First-principles data

When In2SeS (space group R3m) is calculated with r2SCAN+D3(BJ), the heat of formation is -0.7 eV/atom.
When CdMnTe2 (space group R3m) is calculated with MACE-MPA-0 (machine-learned potential) (remark: not the ground state), the heat of formation is -0.3 eV/atom.
When In2GaAl3P6 (space group P3m1) is calculated with DFT-PBE (remark: doubtful), the direction-averaged optical dielectric constant is 9.318 and the isotropically averaged refractive index n(λ → ∞) is 3.053.
We ran r2SCAN+rVV10 on InGaS2 (space group P-6m2) (+1.5% equibiaxial strain in (0001)) and found that its atomic volume is 24 Å3/atom.
We ran PBE+U on Cs2RbMnF7 (space group P4/mbm) and found that its largest on-site spin moment is 2.970 μ_B.
When IrCu3Al8 (space group C222) (+3% biaxial strain in the (001) plane, other dimensions held) is calculated with DFT-r2SCAN (remark: doubtful), the E_strain is 22.29 meV per atom.
When BiRuO3 (space group R3m) is calculated with DFT-HSE06, the calculated bandgap energy is 0.0 eV.
When Fe3Co3Ni2 (space group Pmmm) (6 GPa) is calculated with DFT-PBEsol, the atomic volume is 10 Å3/atom.
When TiO2 (space group P41212) (6 GPa) is calculated with DFT (LDA), the calculated bandgap energy is 2.0 eV. In the lab, TiO2 (phase not stated) at ambient pressure shows a band gap of 3.03 eV (0 K, direct).
When β-Si3N4 (space group P63/m) (-0.5% [0001] uniaxial strain) is calculated with non-SCC DFTB (tight binding), the atomic volume is 10 Å3/atom. In experiments on unstrained Si3N4 (P63/m), the volume is 10.39 Å³/atom (200 K, diffraction).
When Pb3CdTe4 (space group Imma) (-1.6% equibiaxial strain in (100)) is calculated with DFT-r2SCAN, the calculated Eg^dir is 0.970 eV.
When Bi2FeAlO6 (space group R3) (+2.4% uniaxial strain along [1-100], other dimensions held) is calculated with DFT-PBE (remark: not the ground state), the net magnetic moment μ is 0.5 μB per atom.